Calculated properties

When Si substituting for Al (4-fold site) in MgAl2O4 [R3m] (1 in 8) is calculated with r2SCAN (remark: doubtful: it includes the strain energy of another functional's geometry), the substitution energy E_sub is 4.30 eV.

We ran PBE+D3(BJ) on a sheet of rhombohedral STeW [R3m] (1 layer thick) and found that its calculated Eg is 1.33 eV.

We ran PET-OMAD-S (machine-learned potential) on the t-Te(0001) surface (t_film = 9.9 Å) and found that its surface energy per unit area is 0.43 J/m².

We ran PBEsol on the rhombohedral Cd5S3SeTe(11-20) surface [R3m] (t_film = 4.2 Å) and found that its calculated min. direct gap is 2.026 eV.

We ran PBE on tetragonal Co2MnPd [P4mm] and found that its formation energy per atom is 0.02 eV/atom.

In the lab, bulk NSc (rock-salt, Fm-3m) shows a smallest direct gap of 2.1 eV. When the cubic NSc(001) surface (t_film = 18.0 Å) is calculated with HSE06, the calculated min. direct gap is 0.863 eV.

We ran GFN1-xTB (tight binding) on monoclinic SSe3Zr2 [P21] and found that its volume per atom is 22.4 Å³ per atom.

We ran r2SCAN on the chalcopyrite AsGa2P(110) surface [I-42d] (t_film = 17.7 Å) (remark: doubtful: it includes the strain energy of another functional's geometry) and found that its surface energy per unit area is 0.83 J/m².

We ran PET-MAD-S 1.6 (machine-learned potential) on the neutral Se_Pd defect in pyrite-type PdSe2 (in the selenium-rich limit, using a cell of 24 atoms) and found that its ΔEf is 1.49 eV.

We ran PBEsol+U on a sheet of Cu2WS4 and found that its ionization energy is 5.98 eV.

In experiments on SSeW (R3m), the optical gap is 1.84 eV (film, 1 layer, photoluminescence band centre). When the Mo_W defect (next to 6 S) in trigonal SSeW [P3m1] (1 of 12 replaced) is calculated with PBE+D3(BJ), the calculated largest energy gap near the Fermi level is 0.732 eV and the calculated HOMO-LUMO energy gap ΔEHL is 0.732 eV.

When the orthorhombic Ir2NiSi6(100) surface [Immm] (t_film = 3.9 Å) is calculated with LDA, the DOS near EF (about ±0.2 eV) is 0.537 states/eV per atom.

We ran PBE on orthorhombic CdMg4O5 [Immm] (remark: doubtful: it includes the strain energy of another functional's geometry) and found that its formation energy per atom is -2.29 eV/atom.

We ran PBEsol on triclinic GaInSb2 [P1] and found that its calculated HOMO-LUMO energy gap ΔEHL is 0.022 eV.

When the neutral Fe_P defect in schreibersite (Fe3P) (in the iron-rich limit, using a cell of 32 atoms) is calculated with PET-OMat-S (machine-learned potential), the ΔEf is 1.41 eV.

When the monoclinic GeO6Te2(010) surface [P21/c] (t_film = 10.3 Å) is calculated with PBEsol, the average nearest-neighbor distance ⟨dNN⟩ is 1.892 Å, the z_max − z_min of the slab's atomic positions is 9.148 Å and the smallest interatomic separation is 1.804 Å.

When the O_N defect in trigonal NZr [P-3m1] (1 of 18 replaced) is calculated with PBEsol, the lattice parameter along the a axis is 3.158 Å, the c-axis lattice parameter is 5.672 Å, the ⟨d⟩ from the doped site to its 6 NNs is 2.349 Å and the ΔV_atom/V_atom is -0.099 %.

We ran PBE on As substituting for S (site 1 of 3) in a sheet of TaSn2S3Se3 (1 in 9) (remark: doubtful) and found that its workfunction is 5.45 eV.

We ran r2SCAN on tetragonal O4SiSn [I41md] and found that its formation energy per atom is -2.24 eV/atom.

We ran r2SCAN on the rhombohedral C2NbSi(11-20) surface [R3m] (t_film = 9.6 Å) and found that its electronic DOS g(EF) is 0.286 states/eV per atom.

When the orthorhombic PdPtSi2(010) surface [Pmn21] (t_film = 5.6 Å) is calculated with r2SCAN, the workfunction is 5.09 eV.

When a (10-10) film of Al (thickness ~7 Å, Ni replacing the outermost Al atoms) is calculated with RPBE (remark: doubtful), the DOS near EF (about ±0.2 eV) is 0.383 states/eV per atom.

When a sheet of MoSeTe is calculated with r2SCAN, the conduction band minimum below the vacuum level is 3.98 eV.

When Ga3PSb2 [Imm2] is calculated with PBEsol, the volume per atom is 25.4 Å³ per atom.